formula	space group	functional	result	experiment
rhombohedral Li3CN5	R3m, #160	r2SCAN meta-GGA	formation enthalpy -0.4 eV atom⁻¹	-
cubic Li-Gd-Al compound LiGdAl2	Fm-3m, #225	r2SCAN meta-GGA	incompressibility 49 GPa	-
tetragonal potassium iron fluoride KFe2F5	I4/mmm, #139	r²SCAN+U	mass per unit volume 2.70 g/cm³	-
monoclinic Eu2O6S	C2/c, #15	r2SCAN meta-GGA	formation enthalpy -2.6 eV atom⁻¹	-
Mg2ZnP2	P3m1	LAK	mass per unit volume 3.16 g/cm³; formation energy with respect to competing phases 41 meV atom⁻¹	-
CeHg2	P6/mmm	r2SCAN meta-GGA	volume 25 Å3/atom	volume = 24.96 Å³/atom (diffraction)
monoclinic barium yttrium fluoride BaY2F8	C2/m, #12	r2SCAN meta-GGA	shear elastic modulus 38 GPa; modulus of elasticity 99 GPa	-
orthorhombic manganese aluminum chromium oxide MnAlCrO4	Imma, #74	r²SCAN+U	mass per unit volume 4.56 g/cm³; formation energy with respect to competing phases -1 meV atom⁻¹	-